BeCdGeTe4 in I-4
functional: PET-MAD-S 1.6 (machine-learned potential)
volume per atom: 30.5 Å^3/atom

V2CuGa in Pmmm
functional: PET-MAD-S 1.6 (machine-learned potential)
Voigt–Reuss–Hill shear modulus: 60.10 GPa
VRH Young's modulus: 161.4 GPa
polycrystalline Poisson's ratio ν (Hill average): 0.343
polycrystalline P-wave velocity: 5.772 km/s
S-wave velocity of the polycrystalline material: 2.825 km/s
Debye temperature from elastic constants: 402.1 K

Rb2CaMgAs2 in P-4m2
functional: SOGGA
remark: doubtful
low-frequency dielectric constant: 11.9

montroydite (HgO) in Pnma, sheared by +1.12% between the [100] and [001] axes
functional: r2SCAN+D3(BJ)
remark: doubtful: two programs disagree under rVV10
computed bandgap energy: 1.56 eV
measured: unstrained HgO (Pnma): band gap = 2.2 eV (at an unstated temperature)

CrGa2S4 in P-3m1, ε_biax = -1.5% in the (0001) plane
functional: r2SCAN meta-GGA
magnetization M: 0.56 Bohr magnetons per atom

TaCo2Ru in P4/mmm
functional: DFT-LDA
density of states within about 0.4 eV of the Fermi energy: 1.040 states/eV per atom
mixing energy relative to TaCo3 and TaRu3 in the Pm-3m structure: 15.12 meV atom⁻¹

Cu2ThSb2 in P-3m1
functional: PET-OMat-S (machine-learned potential)
bulk modulus B_0: 77 GPa

MnAlPb in I4mm
functional: BEEF-vdW
remark: doubtful: it relaxed to a cell whose proportions differ from the given one's by over 8%
volume per atom: 20.8 Å^3/atom

MnRh2Al3 in P4/mmm, at the lattice parameters of MnCo2Al3
functional: r2SCAN meta-GGA
magnetization M: 0.31 Bohr magnetons per atom

Cu4Zn2Si2Se5S3 in P1
functional: evGW0@PBEsol
computed bandgap energy: 1.81 eV

Ag2SiTe3 in Cmc21
functional: r2SCANh
computed bandgap energy: 1.31 eV

Ac4Se3STe2 in Cm, +1% uniaxial strain along [010], other dimensions held
functional: PET-MAD-S 1.6 (machine-learned potential)
E_strain: 0.908 meV atom⁻¹
axial stress under uniaxial loading (tensile positive): 0.654 GPa

BaRhAsO6 in P312, at the lattice parameters of BaRhSbO6
functional: mBJ
maximum spin magnetic moment on a single atom: 1.092 Bohr magnetons

EuPdGe3 in I4mm, on the lattice of EuNiGe3
functional: DFT (PBEsol)
remark: without LO-TO splitting
highest optical phonon frequency at Γ: 284 cm^-1

ScNiF6 in R-3, at p = 1.5 GPa
functional: r2SCAN meta-GGA
computed bandgap energy: 0.91 eV

Cu2Pt in Fd-3m
functional: WC
density of states within about 0.2 eV of the Fermi energy: 0.346 states/eV per atom